Calculated properties

DFT-r2SCAN predicts that γ-gallium selenide (uniaxial strain ∥ [11$\bar{2}$0]: -0.8%) has a calculated band-gap energy of 1.59 eV. In the lab, unstrained GaSe (R3m) shows a band gap of 2.01 eV (295 K, photoluminescence peak).

DFT-HSE06 predicts that orthorhombic Na$_{5}$H$_{4}$Cl [Immm] has a calculated band-gap energy of 4.93 eV.

DFT (LDA) predicts that RuGe2 [C2/m] (-1% uniaxial strain along [100]) has a calculated band-gap energy of 0.00 eV.

DFT-PBEsol predicts that orthorhombic Y$_{2}$NiZn [Amm2] has a calculated band-gap energy of 0.00 eV.